{"compound": "AuPtAg₄", "space_group": "P3̄m1, trigonal", "system": "1 + 1 superlattice", "method": "r2SCAN meta-GGA", "formation energy per atom [eV atom⁻¹]": 0.0}
{"compound": "SnZnAsP", "space_group": "P4̄, tetragonal", "system": "2 + 2 superlattice", "method": "DFT (PBEsol)", "formation energy per atom [eV atom⁻¹]": -0.2}
{"compound": "CuBa₂LiO₄", "space_group": "P4/mmm, tetragonal", "method": "DFT (PBEsol)", "formation energy per atom [eV atom⁻¹]": -1.9}
{"compound": "Hf2CrCd", "space_group": "P4/mmm", "method": "HSE06 hybrid DFT", "formation energy per atom [eV atom⁻¹]": 0.2}
{"compound": "ordered ZrSi₀.₅Ge₀.₅", "space_group": "Pmc2₁, orthorhombic", "system": "1 + 1 superlattice", "method": "MS-PBEl", "remark": "doubtful: it includes the strain energy of another functional's geometry", "formation energy per atom [eV atom⁻¹]": -0.9}
{"compound": "Hf4Co2NiPt", "space_group": "P-1", "system": "2 + 2 superlattice", "method": "MACE-MPA-0 (machine-learned potential)", "formation energy per atom [eV atom⁻¹]": -0.6}
{"compound": "L21 Co₂FeGe", "method": "DFT (PBEsol)", "formation energy per atom [eV atom⁻¹]": -0.2, "measured": "formation enthalpy -46 kJ/mol, or -0.12 eV per atom (give or take 0.022, at 298 K, by direct synthesis calorimetry)"}
{"compound": "LaNiSiN", "space_group": "P4/nmm", "method": "HSE06 hybrid DFT", "formation energy per atom [eV atom⁻¹]": -1.1}
{"compound": "CuCo₄Nb", "space_group": "F4̄3m, cubic", "method": "MACE-MPA-0 (machine-learned potential)", "formation energy per atom [eV atom⁻¹]": 0.0}
{"compound": "AgAuNiRhMg₄", "space_group": "R3̄m, rhombohedral", "system": "2 + 2 superlattice", "method": "DFT (PBEsol)", "formation energy per atom [eV atom⁻¹]": -0.3}
{"compound": "MoNiAs₂", "space_group": "P6₃/mmc, hexagonal", "method": "DFT (PBEsol)", "formation energy per atom [eV atom⁻¹]": -0.3}
{"compound": "NdMnGe", "space_group": "P4/nmm", "method": "r2SCAN meta-GGA", "remark": "not the ground state; doubtful", "formation energy per atom [eV atom⁻¹]": -0.6}